Calculations on Mg2CaP2 (P-3m1, No. 164) with DFT (r2SCAN) yield a cell volume per atom of 21.5 Å3/atom.
With r2SCAN+U+rVV10, we obtain for V2HfO7 (R-3, No. 148) a min. optical phonon freq. of 29 1/cm, a highest zone-centre phonon wavenumber with the longitudinal-optical (LO) correction of 1063 1/cm and a wavenumber span over which the real part of the dielectric function ε1 is negative, within 770 to 1250 cm⁻¹ of 189 1/cm.
Calculations on InAs (Pbam, No. 55) (temperature: 300, grain: 50) with r2SCAN+rVV10 yield a κph ∥ c (300 K, BTE, r2SCAN) of 11.79 W/m-K and a fraction of lattice thermal conductivity κL retained in 50 nm grains at 300 K in r2SCAN with van der Waals interactions of 36 %. When InAs (F-43m) is measured, the thermal conductivity is 30 W/(m K) (300 K).
Calculations on AcOF (F-43m, No. 216) with hybrid DFT (HSE06) yield a calculated minimum direct band gap of 6.50 eV.